crystal & symmetry & system & theory & volume per atom [A^3/atom] & observed \\
\hline
SrSnSe2 & Pmc21 & - & PBEsol & 28.7 & - \\
orthorhombic Zr$_2$MnIr$_2$CuAl$_2$ & Fmm2 & +1.5% equibiaxial strain in (100) & MACE-MPA-0 (machine-learned potential) & 15.8 & - \\
hexagonal RbCsSc$_2$S$_4$ & P$\bar{6}$m2 & - & HSE06 & 25.1 & - \\
monoclinic ordered SnS$_{0.25}$Se$_{0.75}$ & C2/m & uniaxial strain ∥ [001]: -2.4% & SCAN & 26.2 & - \\
rhombohedral MgHg$_2$ZnSe$_4$ & R3m & - & PET-OMat-S (machine-learned potential) & 27.9 & - \\
orthorhombic tungsten(VI) oxide & Pbcn & - & SevenNet-0 (machine-learned potential) & 14.4 & WO3 (P21/c): volume 13.24 Å³/atom (diffraction) \\
orthorhombic CaLaGeSn & Amm2 & - & PBEsol & 27.7 & - \\
rhombohedral ordered Sn$_{2.5}$Si$_{0.5}$C$_2$ & R3m & under 2 GPa & r²SCAN+rVV10 & 16.7 & - \\
3R-gallium selenide & - & uniaxial strain ∥ [11$\bar{2}$0]: +1% & SevenNet-l3i5+D3(BJ) (machine-learned potential) & 24.7 & unstrained GaSe (P63/mmc): volume 24.24 Å³/atom (diffraction) \\
tetragonal SrMoCO$_2$ & P4/mmm & - & r2SCAN & 13.0 & - \\
CaH2 & Fm-3m & - & mBEEF & 14.1 & CaH2 (Pnma): volume 12.25 Å³/atom (150 K, diffraction) \\
tetragonal CsLi$_2$Br$_3$ & P$\bar{4}$m2 & - & LDA & 27.0 & - \\
tetragonal AuCu$_2$Al & P4/mmm & - & EAM (force field) & 14.5 & - \\
monoclinic ScAgV$_2$O$_7$ & C2 & - & PET-OMat-S+D3(BJ) (machine-learned potential) & 14.0 & - \\
orthorhombic MgHgZn$_2$Te$_4$ & Aem2 & - & PBEsol & 30.8 & - \\
orthorhombic SrLi$_4$P$_2$ & Cmmm & - & LDA & 17.8 & - \\
tetragonal KBiSe$_2$ & P4/mbm & - & LAK & 31.7 & KBiSe2 (R-3m): volume 30.22 Å³/atom (298 K, diffraction) \\
trigonal In$_3$HfRh$_8$ & P3m1 & - & BEEF-vdW & 16.9 & - \\
hexagonal ScTaPt$_4$Ga$_2$ & P$\bar{6}$m2 & under 9 GPa & HSE06 & 15.9 & - \\
hexagonal Hf$_2$TaB$_6$ & P6/mmm & - & PBEsol & 9.5 & - \\
tetragonal Sc$_4$RuCo & P4/mmm & - & SevenNet-0 (machine-learned potential) & 19.7 & - \\
orthorhombic K$_2$PdSe$_2$ & Cmc2$_1$ & - & PBEsol & 27.3 & - \\
rhombohedral ordered In$_{0.75}$Al$_{0.25}$P & R$\bar{3}$m & - & r2SCAN & 19.6 & - \\
BaCaSr2Zn2Bi4 & Cm & +3% biaxial strain in the (001) plane & PBEsol & 33.4 & - \\
Ir2Al3 & I4/mmm & - & WC & 13.9 & - \\
cubic magnesium telluride & Fm$\bar{3}$m & uniaxial strain ∥ [001]: +1% & LDA & 25.1 & unstrained MgTe (P63mc): volume 33.00 Å³/atom (diffraction) \\
tetragonal La$_2$Ga$_4$Si$_4$ON & P4/mmm & - & r2SCAN & 18.4 & - \\
trigonal ordered Mg$_{0.5}$Zn$_{0.5}$S & P3m1 & - & PET-MAD-S 1.6 (machine-learned potential) & 21.2 & - \\
Mg4AuCu2Ga & R-3m & - & PBEsol & 16.4 & - \\
monoclinic PtV$_2$SnS$_8$ & P2/m & - & HSE06+D3(BJ) & 18.3 & - \\
tetragonal LiCd$_2$GaS$_4$ & I$\bar{4}$ & +4.5% equibiaxial strain in (001) & PBEsol & 22.7 & - \\
orthorhombic Co$_3$P$_2$O$_8$ & Cmce & - & r2SCAN & 9.8 & Co3P2O8 (P21/c): volume 12.29 Å³/atom (diffraction) \\